DFT results

In experiments on TiZnLa2O6 (P21/c), the static permittivity is 34 (polycrystal, 96% dense, microwave resonance at 4.25 GHz). With r²SCAN, we obtain for double perovskite TiZnLa2O6 a static dielectric constant of 38.7.
With PBEsol with ACBN0's U's, we obtain for calcite-type VBO3 (R-3c) a mean Hubbard parameter U for the p states of the most electronegative anion (ACBN0) of 8.5 eV.
Calculations on Ti2ZrO6 (1 1 0) (No. 1) with r²SCAN yield an E_surf of 1.26 J/m2.
Calculations on Nb2Ge (Pnma) with r²SCAN yield a magnetic moment of 0.00 μB/atom.
Calculations on GaY (No. 221) with r²SCAN yield a ρ_calc of 5.81 g/cc, an E_hull (compound itself excluded from the hull) of 118 meV/atom, a cohesive energy per atom of 4.13 eV atom⁻¹ and a N(E_F) of 0.38 per eV per atom.
Calculations on MoZr2O6 (No. 2) with HSE06 yield a volume of 11.2 A^3/atom.
With r2SCAN+rVV10, we obtain for CaCoOSe (P63mc) a ρ_calc of 4.51 g/cc, an E_hull (compound itself excluded from the hull) of 13 meV/atom and a cohesive energy per atom of 4.97 eV atom⁻¹.
Calculations on Mo2Zn3O9 (No. 11) with r²SCAN yield a formation energy per atom of -1.93 eV atom⁻¹.
With r²SCAN, we obtain for ZnNi9Sr2 (No. 65) a magnetic moment of 0.32 μB/atom.
With r2SCAN+U, we obtain for Fe4SrBaO8 (No. 162) a magnetic moment of 0.00 μB/atom.
With r²SCAN, we obtain for Rh3BSb (No. 176) a volume of 14.3 A^3/atom.
Experiment gives ScAl3 (Pm-3m) a bulk modulus of 91.5 GPa (L12 ordered cubic, 298 K). With LDA, we obtain for L12 ScAl3 (Pm-3m) a B_0 of 97 GPa.
Calculations on Na5K2 (2 0 1) (No. 15) with r²SCAN yield a hydrogen adsorption energy calculated with the r²SCAN functional of -0.16 eV.
With r²SCAN, we obtain for Zn3Ag2 (No. 12) a volume of 15.2 A^3/atom.
Calculations on W4B3 (1 0 0) (No. 7) with r²SCAN yield an E_surf of 3.26 J/m2.
With r2SCAN+rVV10, we obtain for Bi2SeS2 (No. 62) a ρ_calc of 7.00 g/cc, an E_hull (compound itself excluded from the hull) of 13 meV/atom and a cohesive energy per atom of 3.23 eV atom⁻¹.